{"formula": "Pb2ZrTiO6", "sg": "P4mm", "xc": "HSE", "computed smallest direct gap [eV]": 3.944}
{"formula": "Al3InZn2O8", "sg": "Cm", "xc": "PBE0@PBE", "computed smallest direct gap [eV]": 4.710}
{"formula": "InGaN2", "sg": "P-4m2", "case": "+1% uniaxial strain along [100]", "xc": "GGA-PBE", "computed smallest direct gap [eV]": 0.192, "expt.": "In0.5Ga0.5N (alloy, wurtzite, P63mc): band gap = 1.75 eV (film, 295 K, optical absorption)"}
{"formula": "wurtzite GaN", "sg": "P63mc", "case": "-1.5% biaxial strain in the (11-20) plane", "xc": "GW (G0W0 from PBE)", "computed smallest direct gap [eV]": 2.821, "expt.": "unstrained GaN (P63mc): band gap = 3.42 eV (direct)"}
{"formula": "Al4Ga3P2As5", "sg": "Cm", "case": "(010) biaxial strain, ε = -3%", "xc": "HSE06@PBE", "computed smallest direct gap [eV]": 1.929}
{"formula": "Pt2SnS3Se3", "sg": "P3m1", "case": "[11-20] axis strained uniaxially by -0.75%", "xc": "PBE0@PBE", "computed smallest direct gap [eV]": 2.066}
{"formula": "WSSe", "sg": "P-3m1", "xc": "HSE06@PBE", "computed smallest direct gap [eV]": 2.252, "expt.": "WSSe (alloy, P63/mmc): optical gap = 1.77 eV (1 layer, micro-photoluminescence peak)"}
{"formula": "Ge4SSe3", "sg": "Pm", "xc": "B3LYP", "computed smallest direct gap [eV]": 2.031}
{"formula": "wurtzite gallium(III) antimonide", "case": "pressure: 2 GPa", "xc": "GW (G0W0 from PBE)", "computed smallest direct gap [eV]": 0.628, "expt.": "GaSb (P63mc): band gap = 0.84 eV (nanostructure, monochromated valence EELS onset)"}
{"formula": "palladium ditelluride", "case": "sheet, both in-plane lattice constants changed by -2%", "xc": "HSE06@PBE", "computed smallest direct gap [eV]": 1.885}
{"formula": "calcium metatantalate", "sg": "P42/mnm", "xc": "r²SCAN", "computed smallest direct gap [eV]": 3.148}
{"formula": "wurtzite gallium(III) arsenide", "xc": "PBE0@PBE", "computed smallest direct gap [eV]": 1.897, "expt.": "GaAs (F-43m): band gap = 1.43 eV (bulk)"}
{"formula": "trigonal trimagnesium diantimonide", "xc": "DFT-LDA", "remark": "doubtful: the gap is so narrow that the bands may be crossed or inverted", "computed smallest direct gap [eV]": 0.995}
{"formula": "ZrSnS3Se", "sg": "P3m1", "xc": "PBE+D3(BJ)", "computed smallest direct gap [eV]": 1.255}
{"formula": "KBe2BO3F2", "sg": "R32", "case": "started as R32", "xc": "DFT-LDA", "computed smallest direct gap [eV]": 5.963, "expt.": "optical gap = 9.7 eV (7 K, lowest)"}
{"formula": "GaInP2", "sg": "P3m1", "case": "(0001) biaxial strain, ε = -2.4%", "xc": "HSE06@PBE", "computed smallest direct gap [eV]": 1.568, "expt.": "unstrained GaInP2 (alloy, F-43m): band gap = 1.9 eV (295 K)"}